Calculations on GeS (germanium monosulfide) (space group #160) with DFT-PBEsol yield a V/N of 19 Å3/atom. When GeS (Pnma) is measured, the volume is 20.54 Å³/atom (diffraction).

With DFT-r2SCAN, we obtain for the (001) facet of titania-II (space group #60) (thickness t = 7.3 Å) a surface energy γ of 1.5 J/m^2. Measurements on TiO2 (rutile, P42/mnm) find a mean surface energy of 2.2 J/m² (anhydrous surface).

Calculations on the (100) surface of BaMnGe (space group P4/nmm) (9.9 Å film) with DFT (LDA) (remark: doubtful: this method may have relaxed the cell to another structure than the given one) yield a surface energy γ of 0.8 J/m^2.

With HSE06@PBE, we obtain for the (11-20) facet of Al2O3 (aluminum oxide) (space group #160) (thickness t = 7.6 Å) a valence band maximum below the vacuum level of 8.0 eV.